First-principles data

Compound, Space group, Functional, Result, experiment
NdPdSb₂, #129, r²SCAN, volume 24.9 Å³ per atom, volume 23.91 Å³/atom (diffraction)
Hf₂Ni₃Al, #194, r²SCAN, quadrupole coupling size (Ni) 0.719 MHz; highest NQR line (Ni) 0.368 MHz; field gradient Vzz (Al) -0.41 ×10²¹ V/m²; field gradient's asymmetry (Al) 0.00; quadrupole coupling size (Al) 1.44 MHz; highest NQR line (Al) 0.432 MHz, -